Simulation summary

With revPBE+D3(BJ), we obtain for Cd8S7SeTe4Zn4 in P1 (remark: doubtful: it includes the strain energy of another functional's geometry) a formation energy of -0.55 eV per atom.
Calculations on ordered W0.5Mo0.5GeSi in P4mm with PBEsol yield a formation energy of -0.31 eV per atom.
With SevenNet-0 (machine-learned potential), we obtain for CoNiPt in P4/nmm a formation energy of 0.04 eV per atom.
With PBE, we obtain for CuInNi in P3m1 a formation energy of -0.02 eV per atom.
With SevenNet-0 (machine-learned potential), we obtain for SnGeSi2O8 in Imm2 a formation energy of -2.05 eV per atom.
With PET-MAD-S 1.6+D3(BJ) (machine-learned potential), we obtain for Sc2AlIn3N6 in Cm a formation energy of -0.95 eV per atom.
Calculations on GaN3Sc2 in P-3m1 with PET-MAD-S 1.6 (machine-learned potential) yield a formation energy of -1.54 eV per atom.
Calculations on Si2GeN4 in P21/m with PET-MAD-S 1.6+D3(BJ) (machine-learned potential) yield a formation energy of -0.99 eV per atom.
Calculations on F4K2Pd in I4/mmm with revPBE yield a formation energy of -2.13 eV per atom.
Calculations on GeMgO3 ilmenite with RPBE (remark: doubtful: it includes the strain energy of another functional's geometry) yield a formation energy of -1.89 eV per atom. In the lab, GeMgO3 (phase not stated) shows a formation enthalpy of -1208.3 kJ/mol (298 K).
Calculations on Mg8Si3Ge in Pm-3m with r²SCAN yield a formation energy of -0.24 eV per atom.
With r²SCAN+rVV10, we obtain for CaPbTi2O5S in Amm2 a formation energy of -2.74 eV per atom.
Calculations on CaCu5-type Ni5Y with PET-OMat-S (machine-learned potential) yield a formation energy of -0.33 eV per atom. Experimentally, it has a formation enthalpy of -204.6 kJ/mol (298 K, experimental value quoted from Pasturel et al.).
With PBE, we obtain for AlGa2N2P in Cm a formation energy of -0.45 eV per atom.
Calculations on HfZrSn2S8 in C222 with r²SCAN yield a formation energy of -0.98 eV per atom.
Calculations on Cl2I2Tl2Zn in P21 with PW91 (remark: doubtful: it includes the strain energy of another functional's geometry) yield a formation energy of -0.96 eV per atom.
Calculations on a two-dimensional crystal of ordered SnS1.5Se0.5 in Pmc21 (1 layer thick) with PET-MAD-S 1.6+D3(BJ) (machine-learned potential) yield a formation energy of -0.48 eV per atom.
With SevenNet-l3i5 (machine-learned potential), we obtain for HfN2W in P-6m2 a formation energy of -0.79 eV per atom.
Calculations on ordered Zr0.5Ti0.5Si2 in Amm2 with PET-OMat-S (machine-learned potential) yield a formation energy of -0.59 eV per atom.
Calculations on a two-dimensional crystal of Al5GaSe6 with PBEsol (remark: doubtful: it includes the strain energy of another functional's geometry) yield a formation energy of -0.64 eV per atom.
Calculations on Al2C4Ta3Ti3 in P3m1 with MS2 (remark: doubtful: it includes the strain energy of another functional's geometry) yield a formation energy of -0.72 eV per atom.
With revTPSS, we obtain for Al2PAs in R3m (remark: doubtful: it includes the strain energy of another functional's geometry) a formation energy of -0.51 eV per atom.
Calculations on Ca3H2Sn in Cmcm with PBEsol yield a formation energy of -0.68 eV per atom.
Calculations on BaSrAlNbO6 in I4/mmm with rSCAN (remark: doubtful: it includes the strain energy of another functional's geometry) yield a formation energy of -3.26 eV per atom.